[WC] orthorhombic ordered Mg0.5Zn0.5O in Fmm2, orthorhombic: calculated VBM–CBM gap = 1.74 eV [experiment: Mg0.5Zn0.5O (alloy): band gap 4.5 eV (film, metastable solid solution)]
[PBEsol] Ruddlesden–Popper Ti2Sr3O7: calculated VBM–CBM gap = 1.89 eV [experiment: band gap 3.44 eV (powder, 295 K, diffuse reflectance)]
[PBE0@PBE] tetragonal lanthanum tantalate in I-4m2, tetragonal: calculated VBM–CBM gap = 4.86 eV
[PBE+D4] HgZnTe2 in P-4m2, -2.25% uniaxial strain along [110]: calculated VBM–CBM gap = 0.17 eV
[vdW-DF-cx] orthorhombic VFe7B4 (vanadium iron boride) in Cmm2, orthorhombic: calculated VBM–CBM gap = 0.00 eV
[r2SCAN] PtRh2Ni3Al6 in Pmm2: calculated VBM–CBM gap = 0.00 eV
[GW (G₀W₀@PBE)] rock-salt RbBr in Fm-3m, +3% biaxial strain in the (110) plane: calculated VBM–CBM gap = 6.49 eV [experiment: unstrained RbBr (rocksalt, Fm-3m): band gap 7.4 eV]
[PBE] cubic perovskite rubidium zinc fluoride, [110]–[001] shear strain: +2.25%: calculated VBM–CBM gap = 3.67 eV
[HSE06@PBE] monoclinic ordered Mg0.25Cd0.5Zn0.25O in Pm, monoclinic, (100) in-plane biaxial strain of +1.6%: calculated VBM–CBM gap = 2.05 eV
[GW (G₀W₀@PBE)] monoclinic ordered Ge0.25Si0.75 in P21/m, monoclinic, at 4.5 GPa: calculated VBM–CBM gap = 0.69 eV
[HSE06@PBE] h-boron nitride in P63/mmc, hexagonal, (0001) in-plane biaxial strain of -0.75%: calculated VBM–CBM gap = 4.87 eV [experiment: unstrained BN (hexagonal, P63/mmc): band gap 6.4 eV (approximate)]
[LDA (VWN)] rhombohedral ordered Mg0.5Zn0.5Se in R3m, rhombohedral: calculated VBM–CBM gap = 1.44 eV
[PBE] cubic NbW7 intermetallic in Im-3m, cubic: calculated VBM–CBM gap = 0.00 eV
[HSE06@PBE] monoclinic AlNbO4 in C2/m, -0.5% uniaxial strain along [100]: calculated VBM–CBM gap = 5.63 eV
[r2SCAN] antifluorite sodium sulphide in Fm-3m, cubic: calculated VBM–CBM gap = 3.13 eV
[PBEsol] rhombohedral Hf4WSi5 (hafnium tungsten silicide) in R-3m, rhombohedral, at 9 GPa: calculated VBM–CBM gap = 0.00 eV
[GLLB-SC] W2MoS6 (tungsten molybdenum sulfide), nanosheet, +1% in-plane biaxial strain: calculated VBM–CBM gap = 2.34 eV
[PBEsol] CoNiO3 in R-3, -4.5% biaxial strain in the (0001) plane: calculated VBM–CBM gap = 0.00 eV
[LDA] rhombohedral ScInAsCl in R3m, rhombohedral: calculated VBM–CBM gap = 1.25 eV
[vdW-DF-C09] tetragonal FeAu2Ni intermetallic in P4/mmm, tetragonal (remark: not the ground state): calculated VBM–CBM gap = 0.00 eV
[rev-vdW-DF2] monoclinic ZrMoCl4 (zirconium molybdenum chloride) in P2/m, monoclinic, lattice parameters set to VMoCl4 values: calculated VBM–CBM gap = 0.00 eV
[r2SCAN] tetragonal ordered W0.5Mo0.5O3 in P4/nmm, tetragonal, P4/nmm site ordering, fraction of unlike pairs = 100%: calculated VBM–CBM gap = 0.47 eV
[LDA] tetragonal RuCoNi2Si8 (ruthenium cobalt nickel silicide) in P4mm, tetragonal, (100) in-plane biaxial strain of -1.5%: calculated VBM–CBM gap = 0.00 eV
[PBE] rhombohedral yttria in R-3c, rhombohedral: calculated VBM–CBM gap = 4.56 eV [experiment: Y2O3 (bixbyite, Ia-3): band gap 5.5 eV]